{"compound": "SrHgSi", "space_group": "P6₃/mmc, #194", "system": "+2.4% uniaxial strain along [0001], other dimensions held", "method": "r2SCAN meta-GGA", "remark": "without LO-TO splitting", "highest-frequency Γ mode without LO–TO splitting [1/cm]": 255}
{"compound": "Au4H4SeS3", "space_group": "Cm", "system": "-2.4% biaxial strain in the (100) plane, other dimensions held", "method": "r2SCAN+D3(BJ)", "remark": "without LO-TO splitting", "highest-frequency Γ mode without LO–TO splitting [1/cm]": 2474}
{"compound": "AuAgSn", "space_group": "F4̄3m, #216", "method": "DFT-LDA", "remark": "without LO-TO splitting", "highest-frequency Γ mode without LO–TO splitting [1/cm]": 149}
{"compound": "rhombohedral Sb", "method": "HSE06 hybrid DFT", "remark": "without LO-TO splitting", "highest-frequency Γ mode without LO–TO splitting [1/cm]": 167, "lab value": "highest zone-centre phonon = 149.8 cm⁻¹ (A7 (Sb-I), 300 K, Raman spectroscopy)"}